First-principles data

DFT (LDA) gives ZrSnS4 in No. 10 a volume of 22 Å³ per atom.
DFT-PBEsol predicts that Li2CdZnP2 in No. 160 (-1% biaxial strain in the (0001) plane) has a volume of 17 Å³ per atom.
PBE+U gives GdMn2Co9Ni in Imm2 a volume of 13 Å³ per atom.
DFT-PBE gives MoN in P63/mmc (+1.6% biaxial strain in the (0001) plane) a volume of 10 Å³ per atom. When unstrained MoN (P63mc) is measured, the volume is 10.01 Å³/atom (diffraction).
DFT-PBEsol gives Y2InGaO6 in No. 187 (at 4 GPa) a volume of 13 Å³ per atom.
r2SCAN+D3(BJ) predicts that γ-GaSe in R3m has a volume of 24 Å³ per atom. As measured, GaSe (P63/mmc) has a volume of 24.13 Å³/atom (diffraction).
DFT-PBEsol gives Cu2OSe in No. 156 a volume of 15 Å³ per atom.
PET-OMat-S (machine-learned potential) gives Cd4S2SeTe in Cm (-2% biaxial strain in the (001) plane) a volume of 29 Å³ per atom.